First-principles data

Task: estimate the DFT-PBEsol result for Al2PAs (space group P3m1, no. 156) (-1.6% uniaxial strain along [0001]).
Answer: atomic volume 21 Å³ per atom

Q: What does MACE-MPA-0 (machine-learned potential) give for Sb3InO4Se2 (space group Amm2) (at 8 GPa)?
A: The atomic volume is 15 Å³ per atom.

Experimentally, Ta (Im-3m) has a volume of 18.06 Å³/atom (diffraction).
Task: estimate the revPBE result for Ta (space group Im-3m, no. 229).
Answer: atomic volume 19 Å³ per atom

Task: estimate the MACE-MPA-0 (machine-learned potential) result for yttrium chromium manganese oxide (Y2CrMnO6) (space group P-6m2, no. 187) (+1.2% biaxial strain in the (10-10) plane).
Answer: atomic volume 13 Å³ per atom

Q: What does PET-MAD-S 1.6+D3(BJ) (machine-learned potential) give for CdZnCl2Br2 (space group Cm, no. 8) (+3% biaxial strain in the (100) plane)?
A: The atomic volume is 26 Å³ per atom.

Task: estimate the DFT-PBEsol result for TiTa4VC4 (space group C2/m) (+2% biaxial strain in the (001) plane).
Answer: atomic volume 12 Å³ per atom

Task: estimate the DFT-PBE result for zirconium nickel phosphide (Zr2NiP2) (space group P63/mmc, no. 194).
Answer: atomic volume 16 Å³ per atom

Q: What does PBE+D3(BJ) give for SrSnS3 (space group Pnma)?
A: The atomic volume is 23 Å³ per atom.

When AlYO3 (P63/mmc) at ambient pressure is measured, the volume is 12.34 Å³/atom (diffraction).
Task: estimate the vdW-DF-cx result for aluminum yttrium oxide (AlYO3) (space group P3m1, no. 156) (at 4 GPa).
Answer: atomic volume 11 Å³ per atom

Task: estimate the MACE-MPA-0 (machine-learned potential) result for InBPSb (space group R3m, no. 160) (at 3 GPa).
Answer: atomic volume 21 Å³ per atom

Q: What does DFT-PBEsol give for rock salt CsBr (space group Fm-3m, no. 225)?
A: The atomic volume is 47 Å³ per atom.

Q: What does DFT (r2SCAN) give for NaBaNbBiO6 (space group F-43m, no. 216) (at 8 GPa)?
A: The atomic volume is 14 Å³ per atom.

Task: estimate the DFT-PBEsol result for lithium hafnium oxide (Li8HfO6) (space group R-3, no. 148) (+1% biaxial strain in the (0001) plane).
Answer: atomic volume 9 Å³ per atom

Q: What does PET-OMat-S (machine-learned potential) give for Ni4SiV3 (space group Pm)?
A: The atomic volume is 12 Å³ per atom.

Task: estimate the MACE-MPA-0 (machine-learned potential) result for CoNi4Si10 (space group Immm) (+2% uniaxial strain along [001]).
Answer: atomic volume 13 Å³ per atom

In the lab, InVO4 (Cmcm) shows a volume of 13.53 Å³/atom (diffraction).
Task: estimate the MACE-MPA-0+D3(BJ) (machine-learned potential) result for InVO4 (space group Cmmm).
Answer: atomic volume 12 Å³ per atom